## CdZnSSe (P3m1)
GGA-PBEsol results
remark: without LO-TO splitting
highest optical phonon frequency at Γ: 278 cm-1

## HfSe2 (Fm-3m)
GGA-PBEsol results
remark: doubtful
D(E) averaged from about 0.2 eV below to about 0.2 eV above EF: 0.298 states/eV per atom
⟨vF⟩: 5.577 10⁵ m/s

## ReSSe (R3m)
optB88-vdW results
C13: 32.03 GPa
C33: 54.34 GPa
C44: 12.97 GPa

## NbRu2Ir (Fm-3m), on the lattice of NbRu2Al
GGA-PBE results
calculated bandgap: 0.0 eV

## AlBNP (Cm), +1% uniaxial strain along [001]
GGA-PBEsol results
D(E) averaged from about 0.2 eV below to about 0.2 eV above EF: 0.129 states/eV per atom
ΔE vs. the undeformed cell: 0.767 meV/atom
uniaxial tensile stress (negative in compression): 2.178 GPa

## K2BaGeO4 (C2), on the lattice of K2PbGeO4
HSE06 results
calculated direct band gap: 4.560 eV

## NiSi2 (I4/mcm), +1.6% biaxial strain in the (001) plane
GGA-PBEsol results
calculated bandgap: 0.0 eV

## TiO2-II (Pbcn), -0.5% uniaxial strain along [001]
vdW-DF-C09 results
cell volume per atom: 10 Å3/atom
expt.: unstrained TiO2 (P42/mnm): volume = 10.41 Å³/atom (diffraction)

## Bi2CoAlO6 (Pmm2), -2.4% biaxial strain in the (001) plane, other dimensions held
rev-vdW-DF2 results
remark: not the ground state
largest atomic spin magnetic moment: 2.816 Bohr magnetons
ΔE vs. the undeformed cell: 16.43 meV/atom
average in-plane normal stress (+ tensile, − compressive): -8.715 GPa

## ScVTe4 (P-6m2)
LDA results
D(E) averaged from about 0.2 eV below to about 0.2 eV above EF: 0.691 states/eV per atom
near-EF spin polarization: -4.49 %
largest atomic spin magnetic moment: 0.794 Bohr magnetons

## MoReSe4 (P-6m2)
rev-vdW-DF2 results
cell parameter a: 3.297 angstrom
length of lattice vector c: 12.88 angstrom
density: 8.190 g/cm³
mean distance to the closest neighbouring atom: 2.537 angstrom

## BiSn (Fm-3m), +2% uniaxial strain along [110], other dimensions held
RPBE results
remark: doubtful: the k-mesh, or the interpolation on it, may be too coarse
D(E) averaged from about 0.2 eV below to about 0.2 eV above EF: 0.664 states/eV per atom
⟨vF⟩: 12.08 10⁵ m/s

## Ge2SnN4 (Pm)
HSE06@PBE results
calculated bandgap: 2.4 eV

## tetragonal perovskite BaTiO3, at 4 GPa
rigid-ion Morse (force field) results
remark: doubtful
minimum optical phonon frequency ω_min at the Γ point (imaginary modes negative): 198.7 cm-1

## Sr2TiNbO6 (P4/mmm), +3% uniaxial strain along [100]
SevenNet-0 (machine-learned potential) results
cell volume per atom: 13 Å3/atom

## BiAlS3 (R3c)
GGA-PBE results
calculated direct band gap: 1.767 eV

## GeBiSbTe4 (C2/m), -2.4% biaxial strain in the (001) plane, other dimensions held
RPBE results
remark: doubtful: the average over energy may be far from the value at the Fermi level itself, and can even change the other way
D(E) averaged from about 0.4 eV below to about 0.4 eV above EF: 0.429 states/eV per atom

## MoHf2C3 (P63mc), +3% uniaxial strain along [11-20]
PET-OMat-S (machine-learned potential) results
cell volume per atom: 15 Å3/atom

## MgCu2O4 (I41/a), at 3 GPa
GGA-PBE results
remark: doubtful
calculated bandgap: 0.7 eV

## Bi4Ti3O12 (C2/m), +1.6% biaxial strain in the (001) plane
GGA-PBE results
hole effective mass (harmonic mean over directions): 1.770 m0
ΔE vs. the undeformed cell: 2.881 meV/atom
average in-plane normal stress (+ tensile, − compressive): 2.326 GPa

## TaNb4N5 (R-3m)
PET-OMat-S (machine-learned potential) results
C44: 148.4 GPa

## ScBN2 (P-6m2), on the lattice of AlBN2
rev-vdW-DF2 results
D(E) averaged from about 0.2 eV below to about 0.2 eV above EF: 0.433 states/eV per atom

## Sc5InN6 (P4/mmm)
GGA-PBEsol results
remark: doubtful: the gap is so narrow that the bands may be crossed or inverted
calculated direct band gap: 0.042 eV

## Fe4CoPd2Ni (R3m)
EAM (force field) results
remark: without LO-TO splitting
highest optical phonon frequency at Γ: 265 cm-1